{"formula": "Ti6CuP2", "sg": "P-62m", "xc": "DFT-PBEsol", "bulk modulus [GPa]": 159}
{"formula": "GaAsAl4N2P4", "sg": "#8", "xc": "DFT-PBEsol", "bulk modulus [GPa]": 90}
{"formula": "Cd3SbCl3", "sg": "#6", "xc": "B3LYP", "calculated smallest direct gap [eV]": 1.748}
{"formula": "Mo5Ni4", "sg": "#139", "case": "ε_[110] = -2%, uniaxial", "xc": "DFT-r2SCAN", "lattice constant a [Å]": 8.144, "lattice constant c [Å]": 3.602, "density [g/cm³]": 9.936, "mean distance to the nearest neighbour [Å]": 2.568, "shortest distance from Ni to its first shell of neighbours [Å]": 2.560, "longest distance from Ni to its first shell of neighbours [Å]": 2.747}
{"formula": "Pd5Al2", "sg": "#15", "xc": "SCAN", "density of states within about 0.4 eV of the Fermi level [states/eV per atom]": 0.384}
{"formula": "FeCo2Ga3", "sg": "#123", "xc": "WC", "density of states within about 0.2 eV of the Fermi level [states/eV per atom]": 0.624, "spin polarisation near the Fermi level [%]": -28.29, "largest spin moment on one atom [μB]": 0.252}
{"formula": "Ta2Cr2AlC3", "sg": "P63/mmc", "xc": "MACE-MPA-0 (machine-learned potential)", "lowest optical phonon at the zone centre (negative if imaginary) [cm⁻¹]": 44.03}
{"formula": "B20 MnSi", "case": "(110) biaxial strain, ε = -0.5%", "xc": "CHGNet 0.3.0 (machine-learned potential)", "volume [Å³/atom]": 11.3, "experiment": "unstrained MnSi (P213): volume 11.82 Å³/atom (diffraction)"}
{"formula": "Ba2Bi2O7", "sg": "#12", "case": "(010) biaxial strain, ε = -3.6%", "xc": "r²SCAN+rVV10", "calculated band gap [eV]": 1.49}
{"formula": "NaAgGaAlO4", "sg": "#82", "case": "ordering with I-4 symmetry, 33% of pairs unlike", "xc": "SevenNet-l3i5 (machine-learned potential)", "energy relative to the I-4 order with 100% unlike pairs [meV/atom]": -1.506}
{"formula": "Cu6ZnO8", "sg": "#225", "xc": "SevenNet-l3i5 (machine-learned potential)", "remark": "without LO-TO splitting", "top optical phonon [cm-1]": 544}
{"formula": "Y3PdZn2", "sg": "#123", "xc": "PBEsol+DMFT", "largest lasting moment of a d shell in the paramagnet [μB]": 0.007, "largest instantaneous moment of a d shell [μB]": 0.742, "mass enhancement of the quasiparticles": 1.001}
{"formula": "NiCuSn2", "sg": "#11", "xc": "DFT-r2SCAN", "volume [Å³/atom]": 17.1}
{"formula": "CaAuAs", "sg": "#189", "xc": "LDA (VWN)", "remark": "doubtful", "density of states within about 0.2 eV of the Fermi level [states/eV per atom]": 0.127}
{"formula": "Co7Au2", "sg": "#162", "xc": "DFT-HSE06", "density of states within about 0.2 eV of the Fermi level [states/eV per atom]": 0.300, "spin polarisation near the Fermi level [%]": -38.09, "largest spin moment on one atom [μB]": 2.183}
{"formula": "RhPd4Zn5", "sg": "#123", "case": "ε_[001] = +3%, uniaxial", "xc": "DFT-PBEsol", "calculated band gap [eV]": 0.00}
{"formula": "La2Pd4Al3Si", "sg": "#115", "case": "(100) biaxial strain, ε = +0.8%", "xc": "DFT-HSE06", "remark": "doubtful", "density of states within about 0.2 eV of the Fermi level [states/eV per atom]": 0.488}
{"formula": "HfMn2Zn3", "sg": "#123", "xc": "DFT-PBEsol", "remark": "not the ground state; without LO-TO splitting", "top optical phonon [cm-1]": 233}
{"formula": "BaRuPF", "sg": "#129", "xc": "PET-MAD-S 1.6 (machine-learned potential)", "energy of formation [eV/atom]": -2.25}
{"formula": "BaMgAgGa2", "sg": "#22", "xc": "PET-OMat-S (machine-learned potential)", "shear modulus (Hill average) [GPa]": 16.86, "Young's modulus (Hill average) [GPa]": 44.39, "Poisson's ratio (Hill average)": 0.317, "longitudinal speed of sound in a polycrystal [km/s]": 3.407, "transverse speed of sound in a polycrystal [km/s]": 1.765, "elastic Debye temperature [K]": 200.9}
{"formula": "Pb3Hg5S8", "sg": "#156", "xc": "DFT-PBEsol", "calculated smallest direct gap [eV]": 0.155}
{"formula": "Cu12Ga3Ge", "sg": "#42", "case": "+1% biaxial strain parallel to (100), zero out-of-plane strain", "xc": "DFT-r2SCAN", "density of states within about 0.4 eV of the Fermi level [states/eV per atom]": 0.293, "energy relative to the unstrained cell [meV/atom]": 2.258, "mean in-plane stress, positive in tension [GPa]": 3.202}
{"formula": "Fe14CoCd", "sg": "#65", "case": "(001) biaxial strain, ε = +1.2%", "xc": "DFT-r2SCAN", "lattice constant a [Å]": 5.897, "lattice constant b [Å]": 8.352, "lattice constant c [Å]": 8.037, "density [g/cm³]": 7.998, "mean distance to the nearest neighbour [Å]": 2.459, "shortest distance from Fe to its first shell of neighbours [Å]": 2.390}
{"formula": "Ba3SiAlSn2", "sg": "#44", "case": "using the Ba3GaAlSn2 cell parameters", "xc": "DFT-r2SCAN", "bulk modulus [GPa]": 30}